DFT-LDA gives AuSrBaSb [F-43m, #216] a formation enthalpy of -0.9 eV per atom.
r2SCAN meta-GGA gives CuGaSn [F-43m] a formation enthalpy of 0.0 eV per atom.
TM gives Ga3NP2 [C222, #21] (remark: doubtful: it includes the strain energy of another functional's geometry) a formation enthalpy of -0.3 eV per atom.
PBEsol+D3(BJ) gives Sr2BaS3 [P-3m1, #164] (remark: doubtful: it includes the strain energy of another functional's geometry) a formation enthalpy of -2.3 eV per atom.
mBEEF gives Ni5Nb [Cmmm, #65] a formation enthalpy of -0.2 eV per atom.
DFT (PBEsol) predicts that Zn4S2SeTe [R3m, #160] has a formation enthalpy of -0.6 eV per atom.
DFT-LDA gives BiAg2NaBr3Cl3 [P1, #1] a formation enthalpy of -1.1 eV per atom.
BLYP gives WSi3O8 [Immm, #71] (remark: doubtful: it includes the strain energy of another functional's geometry) a formation enthalpy of -2.2 eV per atom.
AM05 predicts that CuInS2 [P3m1] (remark: doubtful: it includes the strain energy of another functional's geometry) has a formation enthalpy of -0.4 eV per atom. In the lab, CuInS2 (I-42d) shows a formation enthalpy of -221.7 kJ/mol.
optB88-vdW predicts that TiSSe [P-3m1, #164] (remark: doubtful: it includes the strain energy of another functional's geometry) has a formation enthalpy of -1.4 eV per atom.
r2SCAN meta-GGA gives Cd4CaSrSe6 [C2, #5] a formation enthalpy of -1.2 eV per atom.
r2SCAN+D3(BJ)-ATM gives Al2BaB2O7 [R32, #155] (remark: doubtful: it includes the strain energy of another functional's geometry) a formation enthalpy of -2.7 eV per atom.